First-principles data

formula  symmetry  case  functional  volume [Å³ per atom]  observed
Sc3Si2  Pnma  treated as non-magnetic  GGA-PBE  20.7  -
Ba5Ta2O9Cl2  P6_3/mmc  -  r²SCAN  21.4  volume = 21.32 Å³/atom (150 K, diffraction)
Mn2OCl2  Fdd2  -  r²SCAN+U  19.2  -
AuTl5S2  I4/mcm  -  r²SCAN  27.1  -
La2Rh7  R-3m  -  r²SCAN  17.8  La2Rh7 (P63/mmc): volume = 17.63 Å³/atom (diffraction)
Cs3CuRhO5  C2/m  -  GGA-PBEsol  23.8  -
ZnFeF4  Cmmm  -  r²SCAN+U  11.9  -
KLiTe  P4/nmm  -  r²SCAN+rVV10  29.4  volume = 30.12 Å³/atom (diffraction)